- HCl (I4mm), at 1 GPa: GW (G0W0@LDA) computed band gap 8.39 eV
- ordered Hf0.4Zr0.6S2, two-dimensional crystal: DFT-PBE computed smallest direct gap 1.220 eV
- AlGa3In2N6 (P3m1, No. 156), ε_biax = +1.6% in the (11-20) plane: HSE06@PBE computed smallest direct gap 1.283 eV
- CoRu (Pm-3m, No. 221): MACE-MPA-0 (machine-learned potential) volume 12.5 Å³ per atom
- CoGeO4V (Pnma, No. 62): PBE+U volume 11.8 Å³ per atom
- ClGePYb (R3m, No. 160), same cell size and shape as YbGeAsCl: rev-vdW-DF2 mean distance to the nearest neighbour 2.647 Å, mean distance from the P site to its 6 nearest neighbours 2.734 Å
- NaLaSn2S6 (P4/mmm): PET-OMat-S (machine-learned potential) bulk modulus 53 GPa
- TiTaRu2 (Fm-3m): DFT-r2SCAN volume 15.1 Å³ per atom
- Ag (Fm-3m), at 4 GPa: optB88-vdW computed band gap 0.00 eV [observed: Ag (Fm-3m) at ambient pressure: band gap 0 eV (a metal, no gap)]
- Se4SnV (P3m1, No. 156), ε_biax = -3% in the (0001) plane: PBE+D3(BJ) volume 22.0 Å³ per atom
- Na2O2Pt (Immm, No. 71), uniaxial strain ε = +0.5% along [001]: DFT-PBE static permittivity 9.4
- SnGeS2 (Pmn21): r2SCAN+rVV10 mean electron mass 0.25 electron masses
- ScCl3 (P63/m): DFT-PBEsol static permittivity 6.4
- PdReTe4 (P-3m1, No. 164): rev-vdW-DF2 density 8.751 g/cm³, mean distance to the nearest neighbour 2.713 Å, lattice constant a 3.954 Å, lattice constant c 11.26 Å, mean distance from the Re site to its 6 nearest neighbours 2.726 Å
- Cd5HgSe2Te4 (P3m1, No. 156): DFT-PBEsol energy of formation -0.37 eV per atom
- CrN (P6_3/mmc, No. 194), same cell size and shape as MoN: DFT-r2SCAN density of states within about 0.2 eV of the Fermi level 0.247 states/eV per atom, spin polarisation near the Fermi level 64.48 %, largest spin moment on one atom 3.037 μB [observed: unstrained CrN (orthorhombic antiferromagnetic, Pnma): ordered moment 2.36 μB (for Cr, neutron diffraction)]